Calculated properties

Sn2Ge5Si (R3m, no. 160), neutral Si vacancy (V_{Si}), 32-atom cell
functional: GGA-PBE
density of states N(E) averaged over approximately EF ± 0.4 eV: 0.238 states/eV per atom

CdZn2Se3 (Imm2, no. 44)
functional: PBEsol+D3(BJ)
formation energy from the elements: -0.5 eV atom⁻¹

Ti2Ta2NbVC6 (Amm2, no. 38)
functional: r²SCAN
crystal density: 8.833 g cm⁻³
average nearest-neighbor distance ⟨dNN⟩: 2.143 Å
unit cell dimension a: 4.388 Å
unit-cell parameter b: 4.389 Å
c-axis length: 13.15 Å
Nb–neighbour distance averaged over the 6 closest atoms: 2.198 Å

Ni2SeS(11-20) (P-6m2, no. 187), 7.1 Å film
functional: LDA
remark: doubtful: it includes the strain energy of another functional's geometry
specific surface energy: 0.8 J/m2

hafnium titanate(010) (P2/c, no. 13), 11.2 Å film
functional: HSE06
theoretical band gap: 4.8 eV
expt.: HfTiO4 (orthorhombic, Pbcn): optical gap = 3.42 eV (film, as deposited, indirect allowed transition, XPS Hf:Ti 0.48:0.52, optical absorption)

hafnium zirconate(100) (P2_1, no. 4), 15.3 Å film
functional: GGA-PBE
average nearest-neighbor distance ⟨dNN⟩: 2.060 Å
distance between the top and bottom atomic planes of the slab: 14.49 Å
closest atom–atom distance: 1.948 Å

AlGa3Te2SeS, 2D slab
functional: PET-OMAD-S+D3(BJ) (machine-learned potential)
mixing energy relative to isostructural Al4Te2SeS and Ga4Te2SeS sheets: -25.62 meV atom⁻¹

TiPtSTe3 (Pm), sheet, 2 layers
functional: PBE+D3(BJ)
average nearest-neighbor distance ⟨dNN⟩: 2.546 Å
thickness between the outermost atoms: 9.596 Å
average layer spacing d_avg: 6.151 Å

Pb3C2Ge(11-20) (P3m1, no. 156), 4.0 Å film
functional: GGA-PBE
theoretical smallest valence-to-conduction band gap at the same k-point: 0.617 eV

ilmenite CdSnO3 (R-3)
functional: HSE06
theoretical band gap: 2.7 eV
expt.: band gap = 3.07 eV (ilmenite)

MgSnP2 (I-42d), (110) surface, 4.2 Å film
functional: GGA-PBEsol
conduction band minimum below the vacuum level: 4.1 eV

MoSSe (Pm), sheet, 1 layer
functional: PBE+D3(BJ)
remark: doubtful
conduction band minimum below the vacuum level: 4.3 eV

SnGe2STe2 (Cm), (010) surface, 6.3 Å film
functional: LDA
ionisation energy: 5.0 eV

In6Te3Se2S (Cm, no. 8), 2D slab, 1 layer
functional: PBE+D3(BJ)
remark: doubtful
ionisation energy: 5.2 eV

Ga6Te2SeS3, 2D slab
functional: HSE06
remark: doubtful: it includes the strain energy of another functional's geometry
mixing energy relative to isostructural Ga3TeSe2 and Ga3TeS2 sheets: 0.589 meV atom⁻¹

AgAl3 (C2/m), (001) surface, 14.9 Å film
functional: GGA-PBE
workfunction: 4.2 eV

PdAuSn2 (P-3m1, no. 164)
functional: GGA-PBE
density of states N(E) averaged over approximately EF ± 0.2 eV: 0.334 states/eV per atom
average Fermi velocity: 9.939 10⁵ m/s

2H-tungsten(IV) sulfide, 2D slab, 1 layer
functional: rev-vdW-DF2
conduction band minimum below the vacuum level: 4.0 eV
expt.: WS2 (R3m): electron affinity = 3.62 eV (film, 1 layer, inverse photoemission with UPS)

zinc metasilicate(100) (C2/m, no. 12), 5.0 Å film
functional: revPBE
conduction band minimum below the vacuum level: 4.1 eV

B1 indium mononitride, neutral In vacancy (V_{In}), 32-atom cell
functional: GGA-PBEsol
remark: doubtful
density of states N(E) averaged over approximately EF ± 0.4 eV: 0.378 states/eV per atom

SrPbHfTiO6 (Pmm2)
functional: SevenNet-l3i5 (machine-learned potential)
remark: doubtful: the cell and its end members may not have kept one structure
alloy formation enthalpy from the P4mm parent compounds Pb2HfTiO6 and Sr2HfTiO6: 2.778 meV atom⁻¹

CoNiAl2(110) (P4/mmm, no. 123), 8.0 Å film
functional: MACE-MPA-0 (machine-learned potential)
specific surface energy: 1.8 J/m2

Ti2ZrSSe5 (P3m1)
functional: r²SCAN
density of states N(E) averaged over approximately EF ± 0.4 eV: 0.196 states/eV per atom

Mg3SSe2(10-10) (P-3m1, no. 164), 13.1 Å film
functional: r²SCAN
ionisation energy: 4.6 eV

thallium monochloride(001) (Fm-3m, no. 225), 16.3 Å film
functional: PET-OMAD-S (machine-learned potential)
specific surface energy: 0.1 J/m2

WMoSeTe3 (Pm, no. 6), 2D slab, 1 layer
functional: rev-vdW-DF2
formation energy from the elements: -0.2 eV atom⁻¹

ScVNO (R3m)
functional: GGA-PBEsol
remark: doubtful
formation energy from the elements: -2.1 eV atom⁻¹

PbSbS2Br(100) (C2/m, no. 12), 13.7 Å film
functional: WC
ionisation energy: 5.1 eV

Si2N2O (Cmc21), (110) surface, 18.8 Å film
functional: LDA
conduction band minimum below the vacuum level: 3.3 eV

HgZnSeSO8 (Pm), neutral H interstitial, 24-atom cell, from the pure elements
functional: LDA
remark: doubtful: it includes the strain energy of another functional's geometry
defect formation enthalpy ΔHf: -0.7 eV

alpha-bismuth iron oxide
functional: HSE06
theoretical widest gap in the density of states around EF: 3.543 eV
theoretical energy gap between occupied and unoccupied states: 3.543 eV
maximum site-projected spin moment: 3.929 μB
expt.: ordered moment = 4.11 μB (rhombohedrally distorted perovskite, single crystal, for Fe)

ScInGa2O6 (R3, no. 146), Sn incorporated on the Ga sublattice (Sn_{Ga}) (site 2 of 2), 25% Sn
functional: HSE06
remark: doubtful: the moment doesn't fit the electron count, so bands are partly filled on this k-mesh
theoretical widest gap in the density of states around EF: 2.637 eV
theoretical energy gap between occupied and unoccupied states: 0.000 eV
total spin moment per cell: 0.776 μB
maximum site-projected spin moment: 0.273 μB